First-principles data

WS2 (P63/mmc), +1.2% (0001) biaxial strain | GFN1-xTB (tight binding) | calculated energy gap 1.59 eV; vs lab value: unstrained WS2 (2H, P63/mmc): band gap = 1.4 eV (bulk, indirect)
cubic perovskite BaSnO3, +1% (111) biaxial strain | PW91 | calculated energy gap 0.43 eV; vs lab value: unstrained BaSnO3 (perovskite, Pm-3m): band gap = 3.1 eV
InGaAl4N6 (P3m1), (11-20)-plane biaxial strain: +2.4%, cell clamped out of plane | PBEsol | calculated energy gap 1.16 eV
PbSi2Ge3 (Cm) | PBE+rVV10L | calculated energy gap 0.00 eV
Ga3AlO6 (Cm) | GW (G0W0@PBEsol) | calculated energy gap 4.41 eV; vs lab value: Al0.5Ga1.5O3 (alloy, monoclinic beta, C2/m): band gap = 5.15 eV (film, XPS energy loss onset)
Sr2HfZrO6 (Fm-3m), under an applied pressure of 15 GPa | PBE | calculated energy gap 3.78 eV
Cu2In3 (C2/m) | PBEsol+D3(BJ) | calculated energy gap 0.00 eV
MoTe2, 2D form | r²SCAN | calculated energy gap 1.13 eV
WSSe, 2D form | HSEsol | calculated energy gap 2.22 eV
Sc2AlBiO6 (R3), -2% (0001) biaxial strain | PBE | calculated energy gap 2.94 eV
Bi4S3Te3, 2D form | HSE06 | calculated energy gap 1.41 eV
PbRuO3 (Pm-3m), with the lattice vectors of BaRuO3 | HSE06 | calculated energy gap 0.00 eV